Calculated properties

compound & symmetry & case & expt. & theory & remark & result \\
\hline
LiMnAsO₄ & Pnma & +1% uniaxial strain along [001], other dimensions held & - & DFT (PBE) & not the ground state & magnetization M 0.71 μB per atom \\
HfRhGe & P6̄2m & -2% biaxial strain in the (0001) plane & - & SevenNet-0 (machine-learned potential) & - & cell volume per atom 16.5 Å3/atom \\
In3AlN4 & Cm & +1.5% biaxial strain in the (001) plane & - & DFT (r2SCAN) & - & directionally averaged hole effective mass (harmonic mean) 0.318 m0; ΔE vs. the undeformed cell 4.621 meV/atom; ⟨σ_∥⟩ (tension positive) 3.586 GPa \\
GaNbC2 & P63mc & - & - & DFT (PBEsol) & doubtful: the gap is so narrow that the bands may be inverted & directionally averaged hole effective mass (harmonic mean) 0.704 m0 \\
Cd₃Zn₃S₅Se & P3m1 & +2% uniaxial strain along [11-20] & - & DFT (PBEsol) & - & conduction-band effective mass 0.12 m0 \\
LiMnNbO₄ & P4₃22 & - & - & DFT (r2SCAN) & not the ground state; doubtful: it includes the strain energy of another functional's geometry & formation enthalpy -2.52 eV atom⁻¹ \\
CsAlS₂ & Fd3̄m & - & - & WC & - & calculated band gap 1.83 eV \\
ordered WSe₁.₅Te₀.₅ & - & 2D sheet, +1% biaxial strain in its plane & - & LDA+SOC & doubtful & VBM depth below vacuum 5.25 eV \\
W3MoS8 & - & sheet, +2% uniaxial strain in its plane, at right angles to a shortest lattice vector, other dimensions held & - & DFT (PBE) & - & CBM depth below vacuum 3.91 eV \\
monoclinic HfO₂ & - & -1.5% biaxial strain in the (100) plane, other dimensions held & - & DFT (PBEsol) & - & conduction-band effective mass 1.35 m0 \\
MnFePtNi & Pmm2 & -0.5% biaxial strain in the (001) plane & - & DFT (PBE) & - & average DOS within approximately ±0.4 eV of the Fermi level 0.960 states/eV per atom; maximum site-projected spin moment 3.503 μB; ΔE vs. the undeformed cell 0.631 meV/atom; ⟨σ_∥⟩ (tension positive) -1.502 GPa \\
delta-WN & P6̄m2 & - & - & MS2 & - & average DOS within approximately ±0.2 eV of the Fermi level 0.497 states/eV per atom; Fermi velocity averaged over the Fermi surface 7.270 10⁵ m/s \\
GeSb₂Te₄ & - & 2D sheet & - & DFT-LDA & doubtful & VBM depth below vacuum 5.36 eV \\
Au₂SiP₂ & Cmcm & at 4.5 GPa & - & PET-OMAD-S (machine-learned potential) & - & cell volume per atom 18.2 Å3/atom \\
Ba₂CuTeO₆ & I4/mmm & - & - & DFT (PBEsol) & doubtful & spin polarisation in the vicinity of the Fermi level -32.88 % \\
SnSiO4 & Cmmm & -3% biaxial strain in the (100) plane & - & MACE-MPA-0 (machine-learned potential) & without LO-TO splitting & highest-frequency Γ mode without LO–TO splitting 898 cm^-1 \\
zinc-blende GaAs & F4̄3m & -0.8% biaxial strain in the (001) plane & unstrained GaAs (F-43m): volume = 22.59 Å³/atom (diffraction) & GFN1-xTB (tight binding) & - & cell volume per atom 23.9 Å3/atom \\
LiInS₂ & Pmmm & - & LiInS2 (Pna21): volume = 22.43 Å³/atom (diffraction) & DFT (PBEsol) & - & cell volume per atom 24.1 Å3/atom \\
GeSnC & P3m1 & - & - & DFT (PBEsol) & - & density 6.264 g/cc; mean NN distance 2.144 Å; unit-cell edge length a 3.336 Å; unit cell dimension c 11.19 Å; Sn-site bond length averaged over the 4 nearest neighbours 2.660 Å \\
PbH2 & P41212 & - & - & DFT-LDA & - & directionally averaged hole effective mass (harmonic mean) 1.617 m0 \\
Pb₂CuTeO₆ & I4/m & - & - & DFT (PBEsol) & doubtful: the gap is so narrow that the bands may be inverted & conduction-band effective mass 2.27 m0 \\
rock-salt GeSe & Fm-3m & +1.5% biaxial strain in the (001) plane & - & MACE-MPA-0 (machine-learned potential) & - & ΔE vs. the undeformed cell 5.210 meV/atom; ⟨σ_∥⟩ (tension positive) 2.362 GPa \\
MgCu2S2Se & P3m1 & - & - & DFT (PBEsol) & - & average DOS within approximately ±0.2 eV of the Fermi level 0.709 states/eV per atom \\
ordered YMg₁.₅Cd₂.₅ & Amm2 & - & - & DFT (PBEsol) & - & cell volume per atom 23.6 Å3/atom \\